beryllium silicon nitride (BeSiN$_{2}$) (space group P$\bar{4}$m2, tetragonal) by r2SCAN meta-GGA → V/N 8.3 Å³ per atom; vs lab value: BeSiN2 (Pna21): volume 8.36 Å³/atom (diffraction)
Li$_{3}$MnN$_{2}$ (lithium manganese nitride) (space group Ibam, orthorhombic) by r2SCAN meta-GGA → crystallographic density D$_{x}$ 3.12 g/cm3, energy relative to competing phases 44 meV per atom, E$_{coh}$ 3.53 eV per atom, total DOS at the Fermi energy 0.06 per eV per atom; vs lab value: Li3MnN2 (cubic, CaF2-type superstructure): density 3.07 g/cm³ (X-ray diffraction)
Hf5Nb3 (space group Pmmn) by r2SCAN meta-GGA → V/N 20.7 Å³ per atom
Nb$_{3}$MoN$_{4}$ (niobium molybdenum nitride) (space group P$\bar{6}$m2, hexagonal) by r2SCAN meta-GGA → compression modulus 342 GPa
AuGeN (space group R$\bar{3}$m, rhombohedral) by r2SCAN meta-GGA → calculated minimum direct band gap 0.06 eV
Rb6Ti7Te14 (space group P-3) by r2SCAN meta-GGA → calculated band gap with SOC 0.10 eV
Cu$_{2}$SnTaTe$_{5}$ (copper tin tantalum telluride) (space group P2$_{1}$/m, monoclinic) by r2SCAN+rVV10 → V/N 27.1 Å³ per atom
BaFe$_{2}$S$_{4}$ (barium iron sulfide) (space group Cccm, orthorhombic) by r2SCAN meta-GGA → compression modulus 35 GPa
HfNbSi$_{2}$ (hafnium niobium silicide) (space group P2$_{1}$/m, monoclinic) by r2SCAN meta-GGA → crystallographic density D$_{x}$ 8.46 g/cm3, energy relative to competing phases 76 meV per atom, E$_{coh}$ 6.26 eV per atom, total DOS at the Fermi energy 0.46 per eV per atom
ZnBeWMoN$_{4}$ (space group Pm, monoclinic) by HSE06 hybrid DFT → calculated E$_{gap}$ 1.02 eV
MnZrN$_{2}$ (manganese zirconium nitride) (space group P3m1, trigonal) by r2SCAN meta-GGA → stabilisation energy of the lowest-energy order found (collinear or non-collinear) with respect to the candidate's own magnetic order 26.5 meV per magnetic atom, energy gain of noncollinear order at fixed geometry 37.1 meV per magnetic atom, angle between moments on the nearest non-collinearly aligned neighbours 120 degrees, stabilisation energy of non-collinear magnetic order with respect to the lowest-energy collinear order 26.5 meV per magnetic atom, noncoplanar stabilization energy relative to the most stable coplanar or collinear spin configuration 0.0 meV per magnetic atom, stabilisation of the most favourable collinear or non-collinear magnetic structure with respect to FM 357 meV per magnetic atom
Sr3WCr2MnCu2 (space group P-3m1) by r2SCAN meta-GGA → formation energy per atom 0.01 eV per atom
Ta$_{6}$GeBi (space group F4$_{1}$32, cubic) by r2SCAN meta-GGA → magnetic moment per atom 0.00 Bohr magnetons per atom
MgBe$_{8}$C$_{3}$N$_{2}$ (space group P$\bar{3}$m1, trigonal) by r2SCAN+rVV10 → crystallographic density D$_{x}$ 2.71 g/cm3, energy relative to competing phases 10 meV per atom, E$_{coh}$ 5.32 eV per atom
vanadium nitride (VN) (space group P6$_{3}$/mmc, hexagonal), (10$\bar{1}$2) face by r2SCAN meta-GGA → work function 3.93 eV; vs lab value: VN (Fm-3m): work function 2.75 eV (thermionic emission)
tungsten monoxide (WO) (space group P4$_{2}$/mmc, tetragonal) by r2SCAN+U → maximum local magnetic moment 1.49 Bohr magnetons, J$_{s}$ 0.00 T, FM stabilisation energy against the most favourable competing order -430 meV per magnetic atom